Computed values

Within r²SCAN, AlCaMg₆ [#38] is found to have a magnitude of CQ(Al) of 6.91 MHz and a highest-frequency Al NQR line of 1.98 MHz.
AlIr₂Mn [#123] was studied in r²SCAN, where its magnitude of CQ(Al) equals 1.63 MHz and its highest-frequency Al NQR line equals 0.488 MHz.
Within r2SCAN+rVV10, C10H12BrNO4 [P-1] is found to have a magnitude of CQ(Br) of 549 MHz and a highest-frequency Br NQR line of 275 MHz.
C₅H₁₁NO₅S [#2] was studied in r2SCAN+rVV10, where its magnitude of CQ(S) equals 10.0 MHz and its highest-frequency S NQR line equals 5.17 MHz.
Al₅CuSc [#123] was studied in r²SCAN, where its magnitude of CQ(Cu) equals 4.12 MHz and its highest-frequency Cu NQR line equals 2.06 MHz.
Within r²SCAN, ScMgZr [P4/nmm] is found to have a magnitude of CQ(Mg) of 0.209 MHz, a highest-frequency Mg NQR line of 0.063 MHz, an electric field gradient Vzz at Zr of 1.47 ×10²¹ V/m², a Zr-site field-gradient asymmetry parameter of 0.00, a magnitude of CQ(Zr) of 6.27 MHz and a highest-frequency Zr NQR line of 1.88 MHz.
Within r²SCAN, CrTa₂V₃ [#166] is found to have a magnitude of CQ(V) of 3.28 MHz, a highest-frequency V NQR line of 0.699 MHz, an electric field gradient Vzz at Cr of 2.80 ×10²¹ V/m², a Cr-site field-gradient asymmetry parameter of 0.00, a magnitude of CQ(Cr) of 10.2 MHz and a highest-frequency Cr NQR line of 5.08 MHz.
GaPdPt [#62] was studied in r²SCAN, where its magnitude of CQ(Ga) equals 20.9 MHz and its highest-frequency Ga NQR line equals 10.5 MHz.
Within r²SCAN, C₂InNb₄Zn [#187] is found to have a magnitude of CQ(In) of 398 MHz, a highest-frequency In NQR line of 66.4 MHz, an electric field gradient Vzz at C of 0.10 ×10²¹ V/m² and a C-site field-gradient asymmetry parameter of 0.00.
Within r²SCAN, Ni₂Sc₃Zn₃ [#189] is found to have a magnitude of CQ(Ni) of 26.4 MHz, a highest-frequency Ni NQR line of 13.2 MHz, an electric field gradient Vzz at Zn of 6.31 ×10²¹ V/m², a Zn-site field-gradient asymmetry parameter of 0.66, a magnitude of CQ(Zn) of 18.6 MHz and a highest-frequency Zn NQR line of 5.21 MHz.
Within r2SCAN+rVV10, BiLa₃Ru [#62] is found to have a magnitude of CQ(Bi) of 38.3 MHz and a highest-frequency Bi NQR line of 6.08 MHz.
At₅Cs₂V [#42] was studied in r2SCAN+rVV10, where its magnitude of CQ(V) equals 12.1 MHz and its highest-frequency V NQR line equals 2.49 MHz.
Within r2SCAN+rVV10, CH₅ClNO₃PZn [#14] is found to have a magnitude of CQ(Zn) of 6.20 MHz, a highest-frequency Zn NQR line of 1.69 MHz, an electric field gradient Vzz at C of 4.02 ×10²¹ V/m², a C-site field-gradient asymmetry parameter of 0.03, an electric field gradient Vzz at P of 1.10 ×10²¹ V/m² and a P-site field-gradient asymmetry parameter of 0.56.
When O4SSr (Pnma) is measured, the quadrupole coupling is 1.31 MHz (for S, for ³³S, by solid-state NMR). O₄SSr [#181] was studied in r²SCAN, where its magnitude of CQ(S) equals 0.199 MHz, its highest-frequency S NQR line equals 0.100 MHz, its electric field gradient Vzz at O equals 13.3 ×10²¹ V/m², its O-site field-gradient asymmetry parameter equals 0.06, its magnitude of CQ(O) equals 8.25 MHz and its highest-frequency O NQR line equals 2.47 MHz.
MgZr2Ni [P4mm] was studied in r²SCAN, where its magnitude of CQ(Ni) equals 5.18 MHz and its highest-frequency Ni NQR line equals 2.59 MHz.
Within r2SCAN+U+rVV10, Br₆Cs₂InV [#225] is found to have a magnitude of CQ(In) of 1.31 MHz, a highest-frequency In NQR line of 0.210 MHz, an electric field gradient Vzz at V of 7.38 ×10²¹ V/m², a V-site field-gradient asymmetry parameter of 0.01, a magnitude of CQ(V) of 9.29 MHz and a highest-frequency V NQR line of 1.99 MHz.
Within r2SCAN+U, GdCrSO6 [P-31c] is found to have a magnitude of CQ(Cr) of 8.81 MHz, a highest-frequency Cr NQR line of 4.40 MHz, an electric field gradient Vzz at S of 0.56 ×10²¹ V/m², a S-site field-gradient asymmetry parameter of 0.08, a magnitude of CQ(S) of 0.948 MHz and a highest-frequency S NQR line of 0.474 MHz.
KPb₂RbSb₂ [#156] was studied in r2SCAN+rVV10, where its magnitude of CQ(K) equals 0.544 MHz and its highest-frequency K NQR line equals 0.272 MHz.
Within r²SCAN, Ca2Ni3Rh [R-3m] is found to have a magnitude of CQ(Ni) of 5.10 MHz, a highest-frequency Ni NQR line of 2.55 MHz, an electric field gradient Vzz at Rh of -7.42 ×10²¹ V/m² and a Rh-site field-gradient asymmetry parameter of 0.00.
Within r²SCAN, CaGa₄Mg [#187] is found to have a magnitude of CQ(Mg) of 0.334 MHz and a highest-frequency Mg NQR line of 0.100 MHz.
Within r2SCAN+rVV10, BaOTeZn [#186] is found to have a magnitude of CQ(Zn) of 22.2 MHz, a highest-frequency Zn NQR line of 6.67 MHz, an electric field gradient Vzz at O of 6.55 ×10²¹ V/m², an O-site field-gradient asymmetry parameter of 0.00, a magnitude of CQ(O) of 4.06 MHz and a highest-frequency O NQR line of 1.22 MHz.
CrPdV [#129] was studied in r²SCAN, where its magnitude of CQ(Cr) equals 0.324 MHz, its highest-frequency Cr NQR line equals 0.162 MHz, its electric field gradient Vzz at Pd equals -8.28 ×10²¹ V/m², its Pd-site field-gradient asymmetry parameter equals 0.00, its magnitude of CQ(Pd) equals 132 MHz and its highest-frequency Pd NQR line equals 39.6 MHz.
Within r2SCAN+rVV10, SSeSn₃Te [#11] is found to have a magnitude of CQ(S) of 3.52 MHz and a highest-frequency S NQR line of 1.80 MHz.
GaMg₂Zn₂ [#71] was studied in r²SCAN, where its magnitude of CQ(Zn) equals 7.73 MHz, its highest-frequency Zn NQR line equals 2.31 MHz, its electric field gradient Vzz at Ga equals 8.37 ×10²¹ V/m², its Ga-site field-gradient asymmetry parameter equals 0.55, its magnitude of CQ(Ga) equals 34.6 MHz and its highest-frequency Ga NQR line equals 18.2 MHz.